Simulation summary

Calculations on Li2GeSe3 [Imm2, orthorhombic] with PET-OMAD-S (machine-learned potential) yield a cell volume per atom of 23.1 Å^3/atom.

Calculations on RuRh2Ga3 [P4/mmm, tetragonal] with r2SCAN yield a cell volume per atom of 13.5 Å^3/atom.

Calculations on GeTe2 (germanium ditelluride) [P21/c, monoclinic] with r2SCAN+D3(BJ) yield a cell volume per atom of 33.4 Å^3/atom.

Calculations on Cu2Ga2Sn [P-3m1] with LDA yield a cell volume per atom of 16.7 Å^3/atom.

With r2SCAN, we obtain for CaCu2Zn3 [P6/mmm, hexagonal] a cell volume per atom of 16.1 Å^3/atom.

Calculations on BaZn2GeAl [I4mm, tetragonal] with LDA yield a cell volume per atom of 20.6 Å^3/atom.

Calculations on ordered YSi0.5Ge0.5 [Amm2, orthorhombic] with GAM yield a cell volume per atom of 21.5 Å^3/atom.

Calculations on STe2 [Fmmm, orthorhombic] with r2SCAN+D3(BJ) yield a cell volume per atom of 29.2 Å^3/atom.

Calculations on RbNaZn2As2 [P-3m1] with r2SCANh yield a cell volume per atom of 24.8 Å^3/atom.

Calculations on BaSr3Cu4Sb4 [C2/m, monoclinic] with SevenNet-l3i5 (machine-learned potential) yield a cell volume per atom of 27.3 Å^3/atom.

With HISS, we obtain for Ti3Nb3C4N2 [P4mm] a cell volume per atom of 10.3 Å^3/atom.

Calculations on 3R graphite (carbon) (under 4.5 GPa) with optPBE-vdW yield a cell volume per atom of 8.3 Å^3/atom. In the lab, C (R-3m) at ambient pressure shows a volume of 8.74 Å³/atom (diffraction).

Calculations on CaZnP [C2/m, monoclinic] (uniaxial strain ε = +3% along [010]) with PET-MAD-S 1.6+D3(BJ) (machine-learned potential) yield a cell volume per atom of 20.9 Å^3/atom.

With PBEsol, we obtain for ScZr2MgN [P4/mmm, tetragonal] (+0.8% biaxial strain parallel to (001)) a cell volume per atom of 18.1 Å^3/atom.

Calculations on Cu4AgAl5 [P4/mmm] with AM05 yield a cell volume per atom of 13.7 Å^3/atom.

Calculations on Pb3S2Se [I4/mmm, tetragonal] (under 1 GPa) with SCAN+rVV10 yield a cell volume per atom of 26.6 Å^3/atom.

Calculations on Ba2SeH2 [I4/mmm, tetragonal] with vdW-DF3-opt2 yield a cell volume per atom of 23.8 Å^3/atom.

With r2SCAN, we obtain for Pt5In [P2/m, monoclinic] a cell volume per atom of 15.9 Å^3/atom.

With r2SCAN, we obtain for LuRuZn2 [I4/mmm, tetragonal] a cell volume per atom of 16.0 Å^3/atom.

Calculations on HfPdNi2Ge2 [P4mm] (+1% biaxial strain in the (001) plane) with PET-OMat-S (machine-learned potential) yield a cell volume per atom of 15.0 Å^3/atom.

Calculations on Ru2NiAl3 [P4/mmm, tetragonal] with AM05 yield a cell volume per atom of 12.8 Å^3/atom.

With HSE06, we obtain for TaVGa2 [Amm2] (+0.8% biaxial strain in the (001) plane) a cell volume per atom of 15.5 Å^3/atom.

With PBEsol, we obtain for Mn6N [P-31m, trigonal] a cell volume per atom of 9.7 Å^3/atom.

With HSE06, we obtain for ZrTi2O6 [Cm, monoclinic] a cell volume per atom of 11.5 Å^3/atom.

Calculations on LaMg6Al2 [P4/mmm] with r2SCAN yield a cell volume per atom of 23.4 Å^3/atom.

Calculations on CdPtNiPb [F-43m, cubic] with N12-SX yield a cell volume per atom of 17.5 Å^3/atom.

With optB88-vdW, we obtain for Ru3Ni2Al5 [P4/mmm, tetragonal] a cell volume per atom of 13.0 Å^3/atom.

With rMS-RPBEl, we obtain for Ti2TaMoNb2C6 [C2, monoclinic] a cell volume per atom of 10.7 Å^3/atom.

Calculations on AgCd2GaTe4 [I-42m, tetragonal] (+1% biaxial strain parallel to (001)) with MS1 yield a cell volume per atom of 32.9 Å^3/atom.

With PBEsol, we obtain for La6GaFeO2 [Fm-3m, cubic] (remark: not the ground state) a cell volume per atom of 23.9 Å^3/atom.

With PET-OMat-S+D3(BJ) (machine-learned potential), we obtain for YKSe2 [P-3m1, trigonal] a cell volume per atom of 28.6 Å^3/atom.

With PBEsol, we obtain for NaTaN2 [I-42d] a cell volume per atom of 15.6 Å^3/atom.